Computed values

r2SCAN gives N5Nb4 in P63/mmc (spin polarisation off) a volume of 10.6 Å³ per atom. In experiments on N5Nb4 (I4/m), the volume is 11.28 Å³/atom (diffraction).
r2SCAN+U+rVV10 predicts that tetragonal barium peroxide has a magnetic moment per atom of 0.00 Bohr magnetons per atom.
HSE06 predicts that GaNa3O5 in P-1 has a calculated band-gap energy of 4.43 eV.
r2SCAN+rVV10 predicts that Al15VTe8S16 in Pc (remark: the magnetic order is undecided) has a largest local moment of 1.73 Bohr magnetons, a magnetization of 0.02 T and an energy of the lowest non-ferromagnetic order relative to the ferromagnetic state of 0.0 meV per magnetic atom.
r2SCAN+rVV10 gives S3TlYZn in Cmcm a ρ of 5.23 g cm⁻³ and an E_coh of 4.37 eV atom⁻¹.
r2SCANh predicts that Be4B6O13 in I-43m has a volume of 7.3 Å³ per atom.
r2SCAN+rVV10 predicts that CrW2Mo2O15 in P-1 has a modulus of rigidity (G) of 34 GPa and a Young's modulus of 80 GPa.
r2SCAN+rVV10 predicts that PtSbAs in Pbca has a ρ of 10.51 g cm⁻³, an energy relative to competing phases of 30 meV per atom and an E_coh of 4.53 eV atom⁻¹.
r2SCAN gives In6Ni4Pt6Sb3TeZr10 in P1 a ρ of 9.34 g cm⁻³, an energy relative to competing phases of 16 meV per atom, an E_coh of 5.36 eV atom⁻¹ and a Fermi-level density of states of 0.42 per eV per atom.
r2SCAN+U+rVV10 gives vanadium tetrafluoride in Pmna an enthalpy of formation of -2.97 eV atom⁻¹. Experiment gives VF4 (hexagonal) a formation enthalpy of -1403.3 kJ/mol (298 K).
r2SCAN predicts that Ge15Ni16Te in Amm2 has a ρ of 7.99 g cm⁻³, an energy relative to competing phases of 37 meV per atom, an E_coh of 4.44 eV atom⁻¹ and a Fermi-level density of states of 0.43 per eV per atom.
r2SCAN gives Ba15GdMgO40Sc15 in P1 a modulus of rigidity (G) of 53 GPa and a Young's modulus of 137 GPa.
r2SCAN predicts that Ba7Hf4Nb2O19 in I4/mmm has an enthalpy of formation of -3.45 eV atom⁻¹.
r2SCAN predicts that N20Nb12Ta7 in R-3m has a magnetic moment per atom of 0.00 Bohr magnetons per atom.
r2SCAN gives the (021) surface of K4ZnO3 in Cc a surface formation energy of 0.40 J/m².
G0W0 with spin-orbit coupling gives AlIn2N3 in Cmc21 a calculated band-gap energy of 2.20 eV.
HSE06 with spin-orbit coupling where it matters, averaged at 300 K, over all directions gives aluminum arsenide in Pbam (carriers: holes) a direction-averaged hole mass from HSE06 of 0.67 m0.
r2SCAN gives BaGa8Ru2 in Pbam an enthalpy of formation of -0.41 eV atom⁻¹.
r2SCAN gives B4BrSc3 in P-6m2 a calculated band-gap energy of 0.00 eV.
HSE06 predicts that BCu2GaTe4 in I-42m has a calculated E_g^dir of 0.50 eV.
HSE06+D3 predicts that Br3ScY in C2/m has a magnetic moment per atom of 0.00 Bohr magnetons per atom.
r2SCAN predicts that Br2SbZn2 in P21 has a ρ of 4.98 g cm⁻³, an energy relative to competing phases of 20 meV per atom and an E_coh of 2.27 eV atom⁻¹.
r2SCAN+U predicts that Ca2NiO9V2 in P21/m has an enthalpy of formation of -2.39 eV atom⁻¹.
r2SCAN predicts that the Hf3NSi3TaW (11-22) surface in P6322 has a surface formation energy of 2.27 J/m².